Calculated properties

formula  symmetry  case  theory  remark  result  expt.
tetragonal Ag2 Mn1 S4 Sn1  I-42m, tetragonal  -  revTPSS  -  largest spin moment on one atom 4.140 μB  -
CsLiCoF4  P21/c  -  DFT-r2SCAN  -  largest spin moment on one atom 2.710 μB  -
Br6 Cr1 Fe1  -  atomically thin sheet  DFT-PBEsol  -  largest spin moment on one atom 3.645 μB  -
rhombohedral C2 Li1 O6 V1  R-3, rhombohedral  -  PBE+U  -  largest spin moment on one atom 1.920 μB  -
ZrTi2VO8  Cm  -  DFT-r2SCAN  -  largest spin moment on one atom 0.989 μB  -
orthorhombic Co1 Ge2 K2 O6  C222_1, orthorhombic  -  PBE+U  -  largest spin moment on one atom 2.690 μB  -
Mo3ReS8  P-6m2  -  HSE03  -  largest spin moment on one atom 0.656 μB  -
orthorhombic ordered Cd0.5Zn0.5Mn2O4  F222, orthorhombic  (001) biaxial strain, ε = +3%  LDA+U  -  largest spin moment on one atom 3.811 μB  -
ScBiFe2O6  R3  spins ferromagnetic  DFT-PBE  -  largest spin moment on one atom 3.689 μB  -
hexagonal Co1 Te1  P6_3/mmc, hexagonal  constrained to the CrTe lattice  DFT-r2SCAN  doubtful  largest spin moment on one atom 2.022 μB  -
orthorhombic Li5 Mn1 O4  Aea2, orthorhombic  -  PBE+U  -  largest spin moment on one atom 3.750 μB  -
Bi2FeAlO6  R3  +3% uniaxial strain along [0001], other dimensions held  DFT-PBE  -  largest spin moment on one atom 3.704 μB; energy relative to the unstrained cell 4.330 meV/atom; uniaxial stress, positive in tension 4.109 GPa  -
monoclinic As2 H2 Ni2 O10 Pb1  C2/m, monoclinic  -  DFT-r2SCAN  not the ground state  largest spin moment on one atom 0.948 μB  -
orthorhombic Ba1 Cu1 F4  Cmc2_1, orthorhombic  (001) biaxial strain, ε = +3%  rSCAN  -  largest spin moment on one atom 0.782 μB  -
monoclinic Fe1 H4 Ni1 O4  P2/m, monoclinic  -  r2SCAN+rVV10  -  largest spin moment on one atom 3.497 μB  -
V4Ni4SnSi3  P-43m  -0.8% uniaxial strain along [111]  DFT-PBE  -  largest spin moment on one atom 1.200 μB; energy relative to the unstrained cell 0.583 meV/atom; uniaxial stress, positive in tension -1.569 GPa  -
monoclinic Cu4 Ni3  C2/m, monoclinic  -  DFT-PBE  -  largest spin moment on one atom 0.175 μB  -
monoclinic Ag1 Ge2 O6 V1  C2/c, monoclinic  -  PBE+U  -  largest spin moment on one atom 1.890 μB  -
orthorhombic Ni2 O3 Sr1  Pmmn, orthorhombic  -  PBE+U  -  largest spin moment on one atom 1.770 μB  -
monoclinic Mg1 Ni2 O8 Ta2  C2/c, monoclinic  -  DFT-r2SCAN  -  largest spin moment on one atom 1.660 μB  -
MnSnO3  R3c  at 2.5 GPa  DFT-r2SCAN  -  largest spin moment on one atom 4.514 μB  -
Cs6MnO4  P63mc  -  PBE+U  -  largest spin moment on one atom 4.490 μB  -
BaSnRu2O6  Imm2  -  HSEsol  -  largest spin moment on one atom 1.030 μB  -
orthorhombic Br1 Cr1 S1  Pmmn, orthorhombic  alternating spin-up and spin-down (110) planes  DFT-PBEsol  -  largest spin moment on one atom 2.618 μB  Br1 Cr1 S1 (orthorhombic FeOCl-type, Pmmn): ordered moment 3.09 μB (for Cr, 1.8 K, neutron powder diffraction)
S1 Se1 V1  -  atomically thin sheet, under an in-plane biaxial strain of -0.5%  DFT-HSE06  -  largest spin moment on one atom 1.224 μB  -
trigonal Hf1 S8 V1 Zr2  P3m1, trigonal  -  DFT-PBE  -  largest spin moment on one atom 1.149 μB  -
K6MnO4  P63mc  spins ferromagnetic  DFT-HSE06  -  largest spin moment on one atom 3.891 μB  -
monoclinic ordered Cd0.5Zn0.5MnSe2  Pm, monoclinic  -  AM05+U  -  largest spin moment on one atom 4.506 μB  -
tetragonal Bi2 Fe4 Ni1  I4/mcm, tetragonal  -  DFT-PBE  -  largest spin moment on one atom 2.650 μB  -
triclinic Co5 Li2 O14 Si4  P-1, triclinic  -  DFT-r2SCAN  -  largest spin moment on one atom 2.710 μB  -
Lu2Cu9Cr3As7  Pm  -  DFT-PBE  -  largest spin moment on one atom 3.290 μB  -
tetragonal Fe2 O7 Tc2  I4_1/amd, tetragonal  -  DFT-r2SCAN  -  largest spin moment on one atom 3.860 μB  -